Computed values

r2SCAN+D3(BJ) run on monoclinic ordered WSe0.5Te1.5 (Pm, monoclinic) finished: unit-cell parameter a = 6.189 Å, unit-cell parameter b = 3.437 Å, c-axis lattice parameter = 14.09 Å, ρ = 9.214 g/cm3, average nearest-neighbor distance ⟨d_NN⟩ = 2.677 Å, conventional-cell β = 93.75 °
DFT-PBEsol run on trigonal Ta2Mo4CN5 (P3m1, trigonal) finished: electronic density of states near the Fermi level (within about 0.4 eV) = 0.385 states/eV per atom
Stillinger-Weber (force field) run on wurtzite HgTe, (11-20) plane strained biaxially by +1.2% finished: cell volume per atom = 34.1 Å³ per atom [lab value: unstrained HgTe (F-43m): volume 33.70 Å³/atom (diffraction)]
DFT-r2SCAN run on tetragonal ordered Ba0.5Sr0.5TiO3 (I4mm, tetragonal), (001) plane strained biaxially by -1.2% finished: calculated smallest direct gap = 2.291 eV [lab value: Ba0.5Sr0.5TiO3 (alloy, Pm-3m): smallest direct gap 3.96 eV (film, optical transmittance)]